Simulation summary

According to RPBE, rhombohedral GaBi2ScO6 (space group R3) (remark: doubtful) has a hole effective mass mh* harmonically averaged over directions of 4.211 m_e.
According to PBE, alpha-CsCl (space group Pm-3m) (remark: without LO-TO splitting) has an ω_max(Γ) of 74 cm^-1. In experiments on CsCl (Pm-3m), the highest zone-centre phonon is 101 cm⁻¹ (film, far-infrared transmission).
At the LDA level, hexagonal GeC (space group P63/mmc) (0.5 GPa) (remark: without LO-TO splitting) shows an ω_max(Γ) of 896 cm^-1.
At the GFN1-xTB (tight binding) level, orthorhombic GeSiC (space group Imm2) (under biaxial strain of -1% in the (001) plane) shows an electronic density of states near the Fermi level (within about 0.2 eV) of 0.072 states/eV per atom, an energy relative to the unstrained structure of 2.167 meV atom⁻¹ and a mean in-plane normal stress in the tension-positive convention of -2.147 GPa.
According to PBE, trigonal NbTi2N3 (space group P-3m1) (under biaxial strain of -1.5% in the (0001) plane) (remark: doubtful) has an energy relative to the unstrained structure of 7.398 meV atom⁻¹.
According to rev-vdW-DF2, orthorhombic AlB2P3 (space group Fmm2) (remark: doubtful) has a lattice parameter b of 7.445 angstrom.
At the PBEsol level, rhombohedral ordered CdSe0.5Te0.5 (space group R3m) shows a compression modulus of 46 GPa.
According to PET-OMat-S (machine-learned potential), orthorhombic ordered In0.5Ga0.25Al0.25N (space group Fmm2) has a relative energy vs. I-4 ordering of 31.34 meV atom⁻¹.